Simulation summary

orthorhombic V2Al in Cmcm, under biaxial strain of +1% in the (010) plane; HISS; atomic volume 14 A^3/atom
tetragonal MgInAlTe4 in I-4; r2SCAN+SOC; atomic volume 34 A^3/atom
Cs2LiIrCl6 in P-3m1; r2SCAN meta-GGA; enthalpy of formation -1.7 eV atom⁻¹
tetragonal KNaLiVS4 in I-4; r2SCAN meta-GGA (remark: without LO-TO splitting); highest-frequency Γ mode without LO–TO splitting 471 1/cm
tetragonal Nb2W2CN in I-4m2; DFT (PBEsol); compression modulus 302 GPa
trigonal SnVS3Se in P3m1; HSEsol; computed band gap Eg 0.0 eV
monoclinic In6GaAs3Sb4 in Cm; DFT (PBEsol); atomic volume 31 A^3/atom
3R-tungsten(IV) sulfide, uniaxial strain ∥ [11-20]: +0.5%; r2SCAN+D3(BJ); atomic volume 18 A^3/atom; vs measured: unstrained WS2 (R3m): volume 17.74 Å³/atom (diffraction)
RuPtGa2 in P4/mmm; DFT (PBEsol) (remark: without LO-TO splitting); highest-frequency Γ mode without LO–TO splitting 235 1/cm
monoclinic Ba2CaSr3F6 in C2/m; PET-MAD-S 1.6 (machine-learned potential); Hill shear modulus 19.89 GPa; Hill Young's modulus EH 51.10 GPa; maximum phonon frequency at Γ (simulation cell) 328.2 1/cm; ΔE_mix vs. R-3m BaSrF2 and R-3m CaSrF2 2.821 meV/atom; Poisson's ratio (Hill) 0.284; polycrystalline longitudinal sound velocity 4.229 km/s
orthorhombic ordered Cs0.5Rb0.5O in C2221; r2SCAN meta-GGA; mean nearest-neighbour (NN) distance of rubidium for a coordination number of 6 2.907 Å
orthorhombic Ca3In2Ga in Cmmm; DFT (PBEsol); enthalpy of formation -0.5 eV atom⁻¹
hexagonal BaCuBi in P-6m2; DFT (PBEsol); N(E) within ~0.2 eV of EF 0.319 states/eV per atom; average vF 2.074 10⁵ m/s
tetragonal Gd3NiAg2 in P4/mmm; MACE-MPA-0 (machine-learned potential); atomic volume 23 A^3/atom
tetragonal BaSc2AgZn in I4mm; AM05; atomic volume 26 A^3/atom
hexagonal SrCaNI in P63mc; HSE06 hybrid DFT; computed band gap Eg 3.1 eV
monoclinic ordered Ba2Sn0.5Si0.5O4 in Pm; r2SCAN+D3(BJ)-ATM; atomic volume 18 A^3/atom
tetragonal FePt4 in I4/m; TM; N(E) within ~0.2 eV of EF 1.246 states/eV per atom; spin polarization near the Fermi level -21.17 %; max. atomic spin moment ms 3.194 μ_B
SiGeSb in P-3m1; r2SCAN meta-GGA; atomic volume 31 A^3/atom
monoclinic Y2SnSe4 in C2/m; DFT (PBEsol); minimum optical phonon frequency ω_min at the Γ point (imaginary modes negative) 50.97 1/cm
chalcopyrite silver indium ditelluride, pressurized to 1 GPa; DFT (PBEsol) (remark: without LO-TO splitting); highest-frequency Γ mode without LO–TO splitting 171 1/cm; vs measured: AgInTe2 (I-42d) at ambient pressure: highest zone-centre phonon 168 cm⁻¹ (far-infrared reflectivity)
GaAlNP in P3m1, -2.25% uniaxial strain along [11-20], other dimensions held; r2SCAN meta-GGA (remark: without LO-TO splitting); highest-frequency Γ mode without LO–TO splitting 743 1/cm
tetragonal Sr3ZnN2O in P4/mmm; LAK (remark: doubtful); conduction-band effective mass 0.56 m₀
tetragonal KCd2InSe4 in I-42m, under biaxial strain of +2% in the (001) plane; MACE-MPA-0 (machine-learned potential) (remark: doubtful: it relaxed to a cell whose proportions differ from the given one's by over 8%); E_strained − E_unstrained 0.830 meV/atom; half-trace of the in-plane stress tensor (compression negative) 0.198 GPa